[mBJ] YScTa2O8 [P2, No. 3], uniaxially strained by +1.6% along [010], zero transverse strain: calculated smallest direct gap = 5.303 eV
[PET-OMat-S (machine-learned potential)] SiGe5N8 [Cc], -2.4% biaxial strain in the (001) plane, other dimensions held: energy relative to the unstrained structure = 19.30 meV atom⁻¹, average in-plane normal stress (+ tensile, − compressive) = -10.78 GPa
[DFT-PBE] VSi5C6 [P-4m2]: DOS near EF (about ±0.4 eV) = 0.217 states/eV per atom
[TPSS] V3Ti3Al2C4 [P3m1, No. 156], applied [0001]–[1-100] shear of +1.5%: DOS near EF (about ±0.4 eV) = 0.437 states/eV per atom
[PET-OMAD-S (machine-learned potential)] wurtzite GaN [P63mc], +2.4% uniaxial strain along [1-100], other dimensions held: lowest zone-centre optic mode frequency (negative when imaginary) = 132.4 cm^-1
[DFT-PBEsol] CuIn [R-3m, No. 166]: DOS near EF (about ±0.2 eV) = 0.355 states/eV per atom, avg. Fermi velocity vF = 12.05 10⁵ m/s
[SevenNet-l3i5 (machine-learned potential)] SnSi7 [Cm, No. 8]: volume per atom = 22.0 Å³ per atom
[DFT-PBE] Sn2GeTe3 [P-3m1, No. 164], +2.4% [1-100] uniaxial strain: unit cell dimension a = 4.499 Å, unit-cell parameter c = 10.77 Å, ρ = 6.180 g/cm³, average nearest-neighbor distance = 3.114 Å, shortest Te–neighbor distance in the first coordination shell = 3.044 Å, longest Te–X distance (X = first-shell neighbor) = 3.203 Å
[PET-OMat-S (machine-learned potential)] TiWCo4 [F-43m]: lowest zone-centre optic mode frequency (negative when imaginary) = -81.34 cm^-1
[DFT-r2SCAN] GeSi3O8 [C2, No. 5]: unit cell dimension a = 7.059 Å, lattice constant b = 7.051 Å, unit-cell parameter c = 6.929 Å, ρ = 2.743 g/cm³, average nearest-neighbor distance = 1.626 Å, β (conventional cell) = 90.22 °
[DFT (LDA)] KGe3P3 [Pmc2_1, No. 26]: effective mass of electrons = 0.43 mₑ
[optB88-vdW] cubic perovskite PbTiO3: volume per atom = 12.5 Å³ per atom [measured: PbTiO3 (P4mm): volume 12.66 Å³/atom (90 K, diffraction)]
[DFT-PBEsol] TaSiC2 [P3m1], at 1.5 GPa: calculated E_gap = 0.00 eV
[DFT-PBE] Cu2ScAlO4 [P-3m1, No. 164] (remark: doubtful): bulk elastic modulus = 146 GPa
[DFT-PBEsol] Ga2PSb [F-43m, No. 216]: formation energy = -0.18 eV atom⁻¹
[mBJ] PbZnS2 [P3m1, No. 156]: calculated smallest direct gap = 2.157 eV